Compound  Space group  System  Theory  Result  measured
CaSrTe3Zn  Cmcm  -  HSE06  ΔE_f -1.41 eV/atom  -
C2Sc3  P-3m1  15 GPa  rev-vdW-DF2  lowest optical-branch frequency at the BZ center (negative for an imaginary mode) 191.7 cm⁻¹  -
As2BaLaNi2  P-3m1  -  PBEsol+DMFT  largest paramagnetic-state d-shell local moment at long times 0.103 Bohr magnetons; max. instantaneous d moment 0.972 Bohr magnetons; quasiparticle mass enhancement 1/Z 1.364  -
zinc tantalate  C2/m  -  MACE-MPA-0 (machine-learned potential)  average volume per atom 12.7 Å3/atom  ZnTa2O6 (Pbcn): volume 11.32 Å³/atom (diffraction)
Br3Cl5Sr4  Pm  +1.8% shear deformation between [100] and [010]  DSH  theoretical lowest direct bandgap 8.044 eV  -
Au2Zn  Cmc21  -  rVV10  ΔE_f -0.13 eV/atom  -
BaF8PbSn2  Imm2  -  r2SCAN  ΔE_f -2.85 eV/atom  -
Heusler Co2FeGe  Fm-3m  -  PET-OMat-S (machine-learned potential)  average volume per atom 11.8 Å3/atom  -